Simulation summary

Task: estimate the DFT-PBEsol result for CaPtO3 in Cmcm.
Answer: atomic volume 11 Å^3/atom
Measurements on CaPtO3 (Cmcm) find a volume of 11.40 Å³/atom (diffraction).

Task: estimate the SOGGA result for Cu2HgSnTe4 in I-42m ((001) plane strained biaxially by +2.25%).
Answer: atomic volume 30 Å^3/atom